According to DFT-r2SCAN, β-cobalt aluminide (-1.5% biaxial strain in the (001) plane) has a volume of 11.1 Å³/atom.
At the PET-OMat-S (machine-learned potential) level, zinc-blende boron arsenide (at 10 GPa) shows a volume of 13.1 Å³/atom. Measurements on BAs (F-43m) at ambient pressure find a volume of 13.63 Å³/atom (diffraction).
At the DFT-PBEsol level, NaCl-type strontium sulfide (+2.4% uniaxial strain along [111]) shows a volume of 27.0 Å³/atom. In the lab, unstrained SrS (Fm-3m) shows a volume of 27.14 Å³/atom (diffraction).
According to DFT (LDA), zinc oxide (ZnO) (+1.5% biaxial strain in the (0001) plane) has a volume of 11.5 Å³/atom. When unstrained ZnO (P63mc) is measured, the volume is 11.90 Å³/atom (293 K, diffraction).
At the DFT-r2SCAN level, SnGe [P-3m1] shows a volume of 29.0 Å³/atom.
At the DFT-r2SCAN level, cubic magnesium stannide (+2% biaxial strain in the (001) plane) shows a volume of 26.5 Å³/atom. Measurements on unstrained Mg2Sn (Fm-3m) find a volume of 25.73 Å³/atom (diffraction).
At the DFT-PBEsol level, indium nitride (InN) shows a volume of 15.5 Å³/atom. Measurements on it find a volume of 15.39 Å³/atom (diffraction).
At the PBE+D3(BJ) level, tetragonal Sr2TeSe [P4/mmm] shows a volume of 33.5 Å³/atom.
According to PET-MAD-S 1.6 (machine-learned potential), phi-AgIn2 [I4/mcm] (+1% biaxial strain in the (001) plane) has a volume of 22.7 Å³/atom. In experiments on unstrained AgIn2 (I4/mcm), the volume is 22.17 Å³/atom (diffraction).
At the PET-OMAD-S (machine-learned potential) level, B2 TaW shows a volume of 16.5 Å³/atom.
At the DFT-PBE level, PbF2 [Fm-3m] (at 10 GPa) shows a volume of 15.9 Å³/atom. Measurements on PbF2 (Fm-3m) at ambient pressure find a volume of 17.46 Å³/atom (diffraction).
According to DFT-PBE, monoclinic GaAl2PN2 [Cm] has a volume of 13.9 Å³/atom.
According to DFT (LDA), cubic intermetallic LiRuIn2 [Fm-3m] has a volume of 16.0 Å³/atom. When LiRuIn2 (Fm-3m) is measured, the volume is 16.69 Å³/atom (diffraction).
According to EAM (force field), cubic intermetallic W7Ta [Pm-3] has a volume of 16.6 Å³/atom.
At the PET-MAD-S 1.6+D3(BJ) (machine-learned potential) level, wurtzite indium phosphide shows a volume of 25.4 Å³/atom. Experiment gives InP (F-43m) a volume of 25.03 Å³/atom (diffraction).
At the PBE+D3 level, AlBP2 [P-4m2] (-1% uniaxial strain along [100]) shows a volume of 15.7 Å³/atom.
At the DFT-PBEsol level, tetragonal zirconium dioxide shows a volume of 11.1 Å³/atom. In experiments on it, the volume is 11.16 Å³/atom (diffraction).
At the DFT-r2SCAN level, hexagonal zirconium titanium nitride ZrTiN2 [P-6m2] shows a volume of 10.8 Å³/atom.
According to Vashishta (force field), alpha-cristobalite SiO2 [P41212] (at 6 GPa) (remark: doubtful: it relaxed to a cell whose proportions differ from the given one's by over 8%) has a volume of 11.1 Å³/atom. When SiO2 (P41212) at ambient pressure is measured, the volume is 14.36 Å³/atom (301 K, diffraction).
According to DFT-PBE, trigonal BaAlGeH [P3m1] has a volume of 21.7 Å³/atom. In experiments on BaAlGeH (P3m1), the volume is 21.32 Å³/atom (300 K, diffraction).
According to DFT-PBEsol, ullmannite-type PdSbS [P213] has a volume of 19.5 Å³/atom.
According to CHGNet 0.3.0 (machine-learned potential), bcc strontium has a volume of 54.0 Å³/atom. Measurements on Sr (Fm-3m) find a volume of 56.32 Å³/atom (diffraction).
At the DFT-r2SCAN level, tetragonal titanium molybdenum carbide TiMoC [I4_1md] shows a volume of 12.9 Å³/atom.
According to DFT (LDA), zinc-blende HgSe [F-43m] has a volume of 28.2 Å³/atom. In experiments on it, the volume is 28.15 Å³/atom (diffraction).